DFT results

compound & case & theory & volume [Å³ per atom] & measured \\
\hline
wurtzite BN & +1.5% biaxial strain in the (10-10) plane & GFN1-xTB (tight binding) & 6 & unstrained BN (F-43m): volume 5.91 Å³/atom (diffraction) \\